Crystal  Space group  Functional  Remark  Computed band-gap energy [eV]  experiment
Li3Sb(OH)6Cl2  C2  HSE  -  5.8  -
monoclinic RbLa2Ti2TaO10  P2_1/c  HSE  -  4.1  -
GePtSe  Pca2$_1$, orthorhombic  HSE  -  0.9  -
Al$_5$GaS$_{12}$Zn$_4$  P1, triclinic  HSE  -  4.0  -
C$_3$Hf$_4$Pb$_2$  P$\bar{3}$m1, trigonal  r²SCAN  -  0.0  -
Bi$_4$K$_5$S$_{10}$Tl  R$\bar{3}$m, rhombohedral  r2SCAN+rVV10  -  1.3  -
B2 RuGa  Pm-3m  r²SCAN  -  0.0  -
Y4Te4S  I4/m  r²SCAN  -  0.0  -
Ag$_5$BiCs$_{12}$CuSe$_4$Te$_{20}$V$_5$  F222, orthorhombic  r2SCAN+rVV10  -  0.4  -
ScAl3Te6  P-31c  HSE  -  2.2  -
Cl$_8$CoGdH$_{32}$N$_{16}$Zn$_2$  P2/m, monoclinic  r2SCAN+rVV10  -  0.1  -
N$_{11}$Nd$_3$Si$_6$  P4bm, tetragonal  HSEsol  4f levels left out  4.1  -
monoclinic Sm2MgPdO6  P2_1/c, No. 14  r²SCAN  4f levels left out  2.1  -
Ge$_2$SSeSn$_2$Te$_2$  Pmc2$_1$, orthorhombic  HSE  -  0.7  -
Ba$_4$PtSe$_3$  Pm$\bar{3}$m, cubic  G0W0 with spin-orbit coupling  -  2.9  -
FO$_5$SSb  P2$_1$/c, monoclinic  G0W0 with spin-orbit coupling  -  4.8  -
B$_2$O$_3$  Pbcn, orthorhombic  PBE0  -  11.3  B2O3 (amorphous): optical gap 7.2 eV (UV absorption edge)
Ca$_{13}$O$_{48}$Pb$_2$Tc$_2$Ti$_{15}$  P1, triclinic  HSE  -  2.0  -
NdUO4  I41/amd  HSE  4f levels left out  2.6  -
Al$_2$O$_7$Si$_2$  C2/c, monoclinic  DD-RSH-CAM  -  9.7  -
Cs$_3$O$_3$Sb  P2$_1$3, cubic  r2SCAN+rVV10  -  3.5  -
Ag$_2$BeS$_2$Se$_2$Si  Pc, monoclinic  DD-r2SCANH with spin-orbit coupling  -  3.4  -
Sr3Y8CrF32  P1  r2SCAN0  -  5.8  -
CaLi$_4$O$_{12}$W$_3$  P2/c, monoclinic  r²SCAN  -  4.0  -
Ba3FeW2O12  C2/c  r²SCAN  -  1.8  -
B$_8$BiInZr$_5$  P3m1, trigonal  r2SCAN+rVV10  -  0.0  -
O$_5$RaSn$_2$  C2/c, monoclinic  HSE  -  2.9  -
Ag$_2$S  P2$_1$2$_1$2$_1$, orthorhombic  r2SCANh  -  0.9  Ag2S (α, monoclinic): band gap 1.0 eV (298 K, approximate)
Ge$_3$O$_{12}$Te$_2$  P2$_1$/c, monoclinic  HSEsol  -  4.2  -
CdF$_6$SrTl$_2$  Pmma, orthorhombic  r2SCAN+rVV10  -  3.6  -
Na8HgTe4  P4/mmm  HSE  -  1.5  -
Lu$_2$O$_3$  R$\bar{3}$c, rhombohedral  HSE  -  5.9  Lu2O3 (Ia-3): band gap 5.5 eV (optical edge)